Calculated properties

Q: What does HSE06@PBE give for CuAu-ordered GaAlAs2 (space group P-4m2) (+2% uniaxial strain along [001])?
A: The calculated smallest direct gap is 1.916 eV.

Q: What does DFT (r2SCAN) give for monoclinic Ga7BP8 (space group Pm, no. 6)?
A: The electron effective mass is 0.27 m_e.

In the lab, SiC (F-43m) shows a formation enthalpy of -65.3 kJ/mol (β, cubic, 298 K).
Task: estimate the DFT (r2SCAN) result for 3C-SiC (space group F-43m) (remark: doubtful: it includes the strain energy of another functional's geometry).
Answer: formation energy -0.36 eV/atom

Task: estimate the DFT (r2SCAN) result for monoclinic Au3CuSn4 (space group C2/m, no. 12).
Answer: density of states within about 0.2 eV of the Fermi level 0.317 states/eV per atom

Task: estimate the PBE+U result for monoclinic CuCo2BiO4 (space group C2/m, no. 12) (pressure: 20 GPa) (remark: doubtful).
Answer: density of states within about 0.2 eV of the Fermi level 0.220 states/eV per atom

Q: What does DFT (r2SCAN) give for orthorhombic TiWAl4 (space group Amm2, no. 38)?
A: The density of states within about 0.2 eV of the Fermi level is 0.571 states/eV per atom.

Task: estimate the DFT-PBEsol result for a 2D slab of Hf4P2Se3OCl2 (remark: doubtful).
Answer: ionization potential 5.27 eV

Q: What does DFT-PBE give for PbHgSeTe (space group Pmm2)?
A: The calculated band gap is 0.00 eV.

In the lab, unstrained W0.5Mo0.5Se2 (alloy, P63/mmc) shows a smallest direct gap of 1.56 eV (optical absorption at room temperature).
Q: What does TASK give for hexagonal ordered W0.5Mo0.5Se2 (space group P-6m2, no. 187) (-0.8% (0001) biaxial strain)?
A: The calculated smallest direct gap is 1.576 eV.

Q: What does DFT-PBEsol give for hexagonal Eu6AgIn (space group P-6m2, no. 187)?
A: The lattice constant a is 7.076 Å, the lattice constant c is 5.626 Å, the density is 7.723 g/cm³ and the mean distance to the nearest neighbour is 3.397 Å.

Task: estimate the PET-MAD-S 1.6 (machine-learned potential) result for rhombohedral AlB4P5 (space group R3m, no. 160).
Answer: lowest optical phonon at the zone centre (negative if imaginary) 99.70 cm⁻¹

When unstrained Si3N4 (P63/m) is measured, the volume is 10.42 Å³/atom (diffraction).
Q: What does vdW-DF-C09 give for willemite-II silicon nitride (+2% (001) biaxial strain)?
A: The volume is 9.9 Å³/atom.

Task: estimate the MACE-MPA-0 (machine-learned potential) result for tetragonal Cs2LiInI6 (space group P4/mmm, no. 123) (remark: doubtful: it relaxed to a cell whose proportions differ from the given one's by over 8%).
Answer: bulk modulus 11 GPa

Q: What does DFT-PBEsol give for orthorhombic PbSnPF (space group Amm2, no. 38)?
A: The formation energy is -0.61 eV/atom.

Task: estimate the PET-OMat-S (machine-learned potential) result for HfMoCN (space group Pm) (+1% biaxial strain in the (001) plane).
Answer: volume 12.1 Å³/atom

Q: What does DFT (r2SCAN) give for tetragonal SrCaTi2O6 (space group P4/mmm, no. 123) (at the lattice parameters of BaCaTi2O6)?
A: The calculated smallest direct gap is 2.312 eV.

Q: What does GFN1-xTB (tight binding) give for orthorhombic ordered Ge0.375Si0.625 (space group Amm2, no. 38) (+2% (100) biaxial strain)?
A: The lowest optical phonon at the zone centre (negative if imaginary) is 69.83 cm⁻¹.

Experiment gives Au (fcc, Fm-3m) a shear modulus of 27 GPa and a Young's modulus of 78 GPa.
Task: estimate the DFT-PBE result for hcp Au (space group P63/mmc).
Answer: density of states within about 0.2 eV of the Fermi level 0.303 states/eV per atom, mean Fermi velocity 12.88 10⁵ m/s, shear modulus (Hill average) 25.77 GPa, Young's modulus (Hill average) 72.97 GPa, elastic constant C11 189.2 GPa and elastic constant C12 138.4 GPa

Q: What does PW91 give for infinite-layer CaCoO2 (space group P4/mmm, no. 123) (uniaxial strain ε = +1% along [100])?
A: The calculated band gap is 0.00 eV.

In experiments on ZrAl3 (I4/mmm) at ambient pressure, the volume is 17.34 Å³/atom (diffraction).
Task: estimate the EAM (force field) result for tetragonal zirconium trialuminide (pressure: 2.5 GPa).
Answer: volume 17.8 Å³/atom

Task: estimate the PET-MAD-S 1.6+D3(BJ) (machine-learned potential) result for rhombohedral HgZnSeTe (space group R3m, no. 160).
Answer: shear modulus (Hill average) 17.29 GPa, Young's modulus (Hill average) 46.28 GPa, elastic constant C11 69.19 GPa, elastic constant C12 31.68 GPa, elastic constant C13 35.29 GPa and elastic constant C33 92.50 GPa

In the lab, unstrained CdS (zincblende, F-43m) shows a band gap of 2.4 eV (300 K, direct).
Q: What does r²SCAN+D3(BJ) give for zinc blende cadmium sulphide (space group F-43m, no. 216) (-1.5% (001) biaxial strain)?
A: The calculated band gap is 1.52 eV.

Task: estimate the PBEsol+D3(BJ) result for tetragonal RbNaS (space group P4/nmm, no. 129).
Answer: electron effective mass 0.27 m_e

Task: estimate the DFT-PBE result for ZrGeTe (space group P4/nmm) (on the lattice of ZrSnTe).
Answer: mean distance to the nearest neighbour 3.003 Å and mean distance from the Ge site to its 8 nearest neighbours 2.947 Å

Q: What does PET-OMAD-S (machine-learned potential) give for Mo3AlC2 MAX phase?
A: The volume is 12.1 Å³/atom.

Task: estimate the PBE+D3(BJ) result for tetragonal KInSn2O6 (space group P4/mmm, no. 123) (remark: without LO-TO splitting).
Answer: highest zone-center phonon 779 cm-1

Task: estimate the PBE+U result for monoclinic Gd2RuAgO6 (space group P21/c, no. 14).
Answer: formation energy -2.48 eV/atom

Q: What does HSE06@PBE give for Al5P4Sb (space group I-4)?
A: The calculated smallest direct gap is 2.332 eV.

In the lab, unstrained NbP (non-centrosymmetric tetragonal, I41md) shows a band gap of 0 eV (metallic, no gap).
Q: What does DFT-PBE give for tetragonal niobium phosphide (space group I41md, no. 109) (-4.5% (100) biaxial strain)?
A: The calculated band gap is 0.00 eV.

Q: What does DFT (r2SCAN) give for cubic MgIr2Ge (space group Fm-3m, no. 225)?
A: The lowest optical phonon at the zone centre (negative if imaginary) is 143.6 cm⁻¹.

Task: estimate the HSE06@PBE result for trigonal GeSi5C6 (space group P3m1, no. 156) (pressure: 4 GPa).
Answer: calculated band gap 2.67 eV

Task: estimate the DFT-PBEsol result for orthorhombic TiTaW (space group Imma, no. 74) (-3.6% strain along [001], no Poisson relaxation).
Answer: density of states within about 0.2 eV of the Fermi level 0.882 states/eV per atom, energy relative to the unstrained cell 21.94 meV/atom and uniaxial stress, positive in tension -12.20 GPa